{"formula": "Pb5SSe2Te2", "sg": "I4mm", "case": "(010) surface, 9.3 Å film", "xc": "HISS", "calculated band gap [eV]": 1.25}
{"formula": "cubic Ca3OSi", "sg": "#221", "xc": "HSE06", "calculated band gap [eV]": 0.50, "experiment": "Ca3OSi (Pnma): band gap = 0.87 eV (powder, diffuse reflectance)"}
{"formula": "orthorhombic AgCdSc4", "sg": "#65", "xc": "LDA", "calculated band gap [eV]": 0.00}
{"formula": "orthorhombic Ag3Au2In16Ni3", "sg": "#23", "xc": "HSE06", "calculated band gap [eV]": 0.00}
{"formula": "hexagonal S3Ti2V", "sg": "#182", "xc": "PBEsol+DMFT", "calculated band gap [eV]": 0.00}
{"formula": "tetragonal ordered ScBiTe0.25Se0.75", "sg": "#107", "xc": "HSE06", "calculated band gap [eV]": 0.00}
{"formula": "tetragonal CoPd3", "sg": "#139", "case": "(100) slab, thickness t = 5.7 Å", "xc": "r2SCAN", "calculated band gap [eV]": 0.00}
{"formula": "tetragonal Au7Ge2In", "sg": "#139", "case": "(100) slab, thickness t = 6.5 Å", "xc": "HSE06", "calculated band gap [eV]": 0.00}
{"formula": "tetragonal Ga2Ti5Zn", "sg": "#139", "case": "(100) slab, thickness t = 9.9 Å", "xc": "HISS", "calculated band gap [eV]": 0.00}
{"formula": "orthorhombic Ge2NiSr", "sg": "#65", "case": "(100) slab, thickness t = 10.3 Å", "xc": "SG4", "calculated band gap [eV]": 0.00}
{"formula": "tetragonal ordered Ta0.125Nb0.875", "sg": "#139", "case": "(100) slab, thickness t = 11.6 Å", "xc": "HSE06", "calculated band gap [eV]": 0.00}
{"formula": "tetragonal CuGa2Ru", "sg": "#123", "case": "(110) slab, thickness t = 8.8 Å", "xc": "LDA (VWN)", "calculated band gap [eV]": 0.00}